{"formula": "FeTi2O5", "sg": "No. 63", "xc": "r²SCANh", "band gap by r2SCANh [eV]": 1.35, "excess of the least direct gap over the band gap by r2SCANh [eV]": 0.05}
{"formula": "Ba2CoGe2O7", "sg": "No. 15", "xc": "r²SCANh", "band gap by r2SCANh [eV]": 3.05, "excess of the least direct gap over the band gap by r2SCANh [eV]": 0.03}
{"formula": "Ag2FeSnSe4", "sg": "Pmn21", "xc": "r²SCANh", "band gap by r2SCANh [eV]": 0.96, "excess of the least direct gap over the band gap by r2SCANh [eV]": 0.00}
{"formula": "spinel MnFe2O4", "sg": "No. 227", "expt.": "MnFe2O4 (Fd-3m): optical gap 1.5 eV (nanostructure, 6 nm, diffuse reflectance)", "xc": "r²SCANh", "band gap by r2SCANh [eV]": 1.19, "excess of the least direct gap over the band gap by r2SCANh [eV]": 0.00}
{"formula": "CrTiSbO6", "sg": "No. 102", "xc": "r²SCANh", "band gap by r2SCANh [eV]": 2.84, "excess of the least direct gap over the band gap by r2SCANh [eV]": 0.00}